formula & symmetry & case & functional & remark & result & lab value \\
\hline
I$_2$Mn & - & isolated sheet & DFT (PBEsol) & not the ground state & CBM depth below vacuum 4.36 eV & - \\
Cu3Au-type Pt$_3$Sc & - & - & DFT-LDA & - & compression modulus 247 GPa & - \\
wurtzite InSb & P6$_3$mc & - & r2SCAN+D3(BJ) & - & Hill shear modulus 22.55 GPa; aggregate Young's modulus Y (VRH) 58.08 GPa; elastic constant C$_{11}$ 79.16 GPa; elastic constant C$_{12}$ 33.59 GPa; elastic constant C$_{13}$ 23.18 GPa; elastic constant C$_{33}$ 92.03 GPa & InSb (F-43m): shear modulus 22.1 GPa (isotropic average of measured elastic constants); InSb (zincblende, F-43m): Young's modulus 61.9 GPa (isotropic polycrystal average) \\
ordered Sn$_{0.1}$Ge$_{0.9}$ & Cm & - & DFT (PBE) & - & ΔE$_f$ 0.02 eV per atom & - \\
bcc Nb & - & - & DFT (PBE) & - & compression modulus 171 GPa & bulk modulus 169 GPa (298 K, isothermal, ultrasonic) \\
ordered W$_{0.5}$Mo$_{0.5}$S$_{0.5}$Te$_{1.5}$ & Pmc2$_1$ & (001) in-plane biaxial strain of +3%, no out-of-plane cell relaxation & rev-vdW-DF2 & - & electron effective mass m* 0.57 m₀ & - \\
Fe$_3$Ni$_3$Se$_4$ & Cm & - & PET-OMat-S (machine-learned potential) & without LO-TO splitting & highest optical phonon frequency at Γ 254 1/cm & - \\
Co$_3$FeMnNi$_3$ & R$\bar{3}$m & (0001) plane strained biaxially by -0.75% & DFT (PBEsol) & - & magnetization M 1.36 Bohr magnetons per atom & - \\